Computed values

Task: estimate the r²SCAN+D3(BJ) result for TiS3 (Cmcm, no. 63) (biaxial ε∥ = -1.5%, (010) plane).
Answer: volume per atom 18 Å3/atom
In the lab, unstrained TiS3 (P21/m) shows a volume of 18.12 Å³/atom (293 K, diffraction).

Task: estimate the r2SCAN result for CdCN2 (I-42d) (+1.5% biaxial strain in the (100) plane).
Answer: computed Eg (direct) 3.068 eV

Task: estimate the WC result for half-Heusler TiIrSb.
Answer: lowest q = 0 optical phonon frequency ν_opt (minus sign if imaginary) 193.4 cm⁻¹

Task: estimate the r2SCAN result for cubic K2LiAlH6 ((001)-plane biaxial strain: +1.6%, cell clamped out of plane).
Answer: lowest q = 0 optical phonon frequency ν_opt (minus sign if imaginary) 146.1 cm⁻¹, direction-averaged optical dielectric constant 3.235, direction-averaged n(0) 1.798 and birefringence (ne − no) -0.007

Q: What does PBEsol give for BaCaZnS3 (Cmcm, no. 63)?
A: The static dielectric constant ε0 is 13.

Task: estimate the r²SCANh result for B3N2P (Imm2, no. 44) ((100)-plane biaxial strain: +3.6%, cell clamped out of plane).
Answer: computed Eg (direct) 1.246 eV

Q: What does r2SCAN give for Ir7Al (Fm-3m, no. 225)?
A: The length of lattice vector a is 7.670 angstrom, the density is 20.21 g/cm³ and the nearest-neighbor distance averaged over all atoms is 2.712 angstrom.

Q: What does PBEsol give for KLaTi2O6 (C2/m, no. 12)?
A: The bulk elastic modulus is 102 GPa.

Task: estimate the SOGGA result for Ni2PtMn (P4/mmm) (on the lattice of Ni2PtPd).
Answer: lowest q = 0 optical phonon frequency ν_opt (minus sign if imaginary) 145.9 cm⁻¹

Task: estimate the PBEsol result for Bi2S2Se (Immm).
Answer: bulk elastic modulus 40 GPa

Q: What does rev-vdW-DF2 give for 2H-WSe2 (remark: without LO-TO splitting)?
A: The top zone-centre optical mode is 300 cm⁻¹.
When it is measured, the highest zone-centre phonon is 310 cm⁻¹ (resonant Raman scattering).

Q: What does r²SCAN+D3(BJ) give for Sn2TeSe4S2 (C2, no. 5)?
A: The E_form is -0.3 eV atom⁻¹.

Q: What does r²SCAN+rVV10 give for SnPbSi2O8 (P2/m, no. 10)?
A: The E_form is -2.0 eV atom⁻¹.

Q: What does HSE06 give for MgCd2HgSe4 (I-42m, no. 121) (biaxial ε∥ = -1.2%, (001) plane)?
A: The length of lattice vector a is 6.022 angstrom, the lattice constant c is 12.43 angstrom, the density is 5.638 g/cm³, the nearest-neighbor distance averaged over all atoms is 2.605 angstrom, the shortest Cd–neighbor distance in the first coordination shell is 2.651 angstrom and the longest Cd bond length in the first coordination shell is 2.651 angstrom.

Q: What does r2SCAN give for Ba3CoN2O (P4/mmm, no. 123)?
A: The volume per atom is 22 Å3/atom.

Task: estimate the LAK result for Ti2IrSi2 (Immm).
Answer: N(E) within ~0.2 eV of EF 0.741 states/eV per atom